Simulation summary

[DFT-PBEsol] PbSn₃Se₂Te₂ (#42): volume = 30 Å³ per atom
[r2SCAN+rVV10] Cr₂OSBr₂ (#59), at 1 GPa: volume = 20 Å³ per atom
[r2SCAN+rVV10] B2 AlIr, under biaxial strain of -0.75% in the (111) plane: volume = 13 Å³ per atom
[DFT-PBEsol] Zn₇S₅Se₂ (#12): volume = 17 Å³ per atom
[optB88-vdW] CdZn₂Mg₃Se₃Te₃ (#8): volume = 29 Å³ per atom
[rVV10] C₆H₆O₄ (#4): volume = 9 Å³ per atom [measured: volume = 9.73 Å³/atom (173 K, diffraction)]
[r2SCAN+rVV10] WHfS₂Se₂ (#164): volume = 21 Å³ per atom
[DFT-PBEsol] Cu₈V (#139) (remark: not the ground state): volume = 12 Å³ per atom
[rVV10] C6H8P8S8 (C2/m), at 3 GPa: volume = 14 Å³ per atom
[DFT-PBEsol] Ni₅PtCo₄ (#12): volume = 11 Å³ per atom
[HSE03] PtRh₂Sc₃ (#123): volume = 17 Å³ per atom
[DFT-PBEsol] Sn₂CdPb₂S₅ (#166), under biaxial strain of -0.5% in the (0001) plane: volume = 23 Å³ per atom
[EAM (force field)] Cu₂TiCo₂ (#166): volume = 13 Å³ per atom
[DFT-PBEsol] MnBa₂SeO₆ (#123) (remark: not the ground state): volume = 13 Å³ per atom
[DFT-r2SCAN] Al₈Fe₄La (#139), spin-restricted: volume = 15 Å³ per atom
[SCAN+rVV10] SrMgYTaO6 (F-43m): volume = 12 Å³ per atom